At the HSE06 level, Au1 Cs1 O1 (space group No. 139) shows an elastic constant C33 of 41.73 GPa, an elastic constant C44 of 5.92 GPa, a Poisson's ratio (Hill average) of 0.329, a longitudinal speed of sound in a polycrystal of 2.295 km/s, a transverse speed of sound in a polycrystal of 1.159 km/s and an elastic Debye temperature of 128.0 K.
According to PET-OMat-S+D3(BJ) (machine-learned potential), Al1 La1 O1 Si1 (space group No. 186) (at a pressure of 2.5 GPa) has a volume of 18.8 Å³ per atom.
At the GGA-PBEsol level, Co13 Cr3 (space group No. 38) (remark: doubtful) shows a formation energy of 0.06 eV per atom.
According to GGA-PBEsol, Ga1 Ni8 (space group No. 139) has a lowest optical phonon at the zone centre (negative if imaginary) of 167.2 cm⁻¹.
At the r²SCAN level, AlGa (space group R-3m) (-0.5% biaxial strain in the (0001) plane) (remark: doubtful: the k-mesh, or the interpolation on it, may be too coarse) shows a lowest optical phonon at the zone centre (negative if imaginary) of 101.2 cm⁻¹.
According to HSE06, Ni7 Pt1 (space group No. 187) (+1% uniaxial deformation along [112̄0]) (remark: doubtful: the cell isn't fully relaxed) has a net magnetic moment of 0.85 μB per atom.
At the HSE06 level, Zn3Si2GeP6 (space group C2) shows a mean electron effective mass of 0.21 electron masses.
According to GGA-PBEsol, NpO2 (space group Fm-3m) has a volume of 12.6 Å³ per atom. Measurements on NpO2 (Fm-3m) find a volume of 13.37 Å³/atom (diffraction).
At the HSE06 level, Pb3 Pt2 (space group No. 164) shows a computed band gap of 0.00 eV.
At the WC level, ordered W₀.₅Mo₀.₅ (space group No. 35) shows a density of states within about 0.2 eV of the Fermi level of 0.565 states/eV per atom.
According to r²SCAN+rVV10, S3 Se1 Sn1 V1 (space group No. 6) has a formation energy of -0.71 eV per atom.
At the PET-OMat-S (machine-learned potential) level, SrBiFeTiO6 (space group R3) (remark: not the ground state) shows a lowest optical phonon at the zone centre (negative if imaginary) of 94.32 cm⁻¹.
According to LDA, KVSe2 (space group P63/mmc) (on the lattice of KNbSe2) has a bulk modulus of 48 GPa.
According to r²SCAN, Al1 As2 Ti5 Zr1 (space group No. 38) (lattice fixed to that of Hf₅ZrAlAs₂) has a computed band gap of 0.00 eV.
At the HSE06 level, Mg1 Mo1 N2 (space group No. 166) shows a lowest optical phonon at the zone centre (negative if imaginary) of 169.9 cm⁻¹.
According to MACE-MPA-0 (machine-learned potential), As1 C2 Mn4 Ni1 (space group No. 187) ((112̄0)-plane biaxial strain: -0.8%) has an energy relative to the unstrained cell of 0.729 meV/atom and a mean in-plane stress, positive in tension of -1.407 GPa.
According to HSE06, B2 Ge1 Mn1 O6 (space group No. 148) (collinear AFM, moments changing sign from one (0001) plane to the next) has a largest spin moment on one atom of 4.516 μB and an energy relative to the ferromagnetic start of -0.57 meV per Mn atom.
At the HISS level, Co2 Cr1 Mn1 Zr2 (space group No. 63) (remark: doubtful: it relaxed to a cell whose proportions differ from the given one's by over 8%) shows a computed band gap of 0.00 eV.
According to MACE-MPA-0 (machine-learned potential), CaMgSc8Cd2Zn4 (space group P2/m) has a formation energy of -0.17 eV per atom.
According to PET-MAD-S 1.6+D3(BJ) (machine-learned potential), C₆H₁₈Si₂Po (space group No. 15) has a bulk modulus of 8 GPa.
According to r²SCAN, B2 Co3 V1 (space group No. 191) has a density of 7.415 g/cm³, a mean distance to the nearest neighbour of 2.109 Å, a lattice constant a of 4.736 Å, a lattice constant c of 2.875 Å and a mean distance from the V site to its 20 nearest neighbours of 2.770 Å.
At the SOGGA11 level, Ir2 V3 (space group No. 123) shows a density of states within about 0.2 eV of the Fermi level of 1.045 states/eV per atom.
At the HSE06 level, Fe1 O6 Pb1 Te1 (space group No. 162) shows a largest spin moment on one atom of 2.040 μB.
At the HSE06+BSE level, NaLaZr2O6 (space group Pmn21) shows a refractive index at 589 nm with excitons of 2.212.